Crystal; Space group; System; Theory; Remark; Computed VBM–CBM gap [eV]; measured
Pb4CdS5; I4; -; HSE06 hybrid DFT; -; 1.5; -
Ba6Au2Al; Fmmm; (100) slab, 8.5 Å film; r2SCAN+SOC; -; 0.0; -
Sc2PBi; R3m; (11-20) slab, 3.7 Å film; HSE06 hybrid DFT; doubtful; 0.4; -
Mg3In2Ga; -; (010)-oriented film, about 14 Å thick ({110} on the underlying tetragonal axes), with Ge for the outermost Ga; HSE06 hybrid DFT; -; 0.0; -
TlCrVI6; P312; (11-20) surface, 3.5 Å film; HSE06 hybrid DFT; doubtful: a label or description may not fit the structure that was computed; 2.6; -
Cs2NbBr2I4; C2/m; (001) slab, 13.1 Å film; r2SCAN meta-GGA; -; 0.0; -
MnFeB8; P2/m; -; HISS; -; 0.0; -
ordered RbCl0.8I0.2; C2/m; (100) slab, 6.8 Å film; r2SCAN meta-GGA; -; 3.9; -
HfZr2TiN4; P4mm; -; HSE06 hybrid DFT; -; 0.0; -
CaZn2Al2; I4/mmm; (100) slab, 6.1 Å film; HSE06 hybrid DFT; -; 0.0; -
ullmannite-type IrBiTe; -; -; M06-HF; -; 5.0; -
Ti4MnIr; P4/mmm; -; HSE06 hybrid DFT; -; 0.0; -
Y2SiS; I41/amd; (001) slab, 11.3 Å film; optB88-vdW; -; 0.0; -
Ag3Cu2Al3; P3m1; (11-20) slab, 4.3 Å film; HSE06 hybrid DFT; -; 0.0; -
Ti4CrAlC2; P-6m2; (11-20) surface, 4.5 Å film; PBEsol+DMFT; -; 0.0; -
BaIrAl4; Pmma; -; HSE06 hybrid DFT; -; 0.0; -
V2GaC; P63/mmc; (11-20) slab, 4.4 Å film; HSE06 hybrid DFT; -; 0.0; -
Zr3Pd4SbPAs2; Fmm2; -; HSE12; -; 0.7; -
MnCuGa; P-6m2; (11-20) surface, 6.1 Å film; PBEsol+SOC; -; 0.0; -
Ag5Al4; I4/mmm; (110) slab, 12.3 Å film; HSE06 hybrid DFT; -; 0.0; -
Pt8Al; I4/mmm; (100) surface, 8.3 Å film; SG4; -; 0.0; -
Y4ScAu5; P4/mmm; -; r2SCAN+SOC; -; 0.0; -
Zn2SiF8; C2/m; -; DFT (PBEsol); -; 4.6; -
2H-aluminum phosphide; -; (11-20) slab, 7.7 Å film; HSE06@PBE; -; 2.7; bulk AlP (F-43m): band gap = 2.5 eV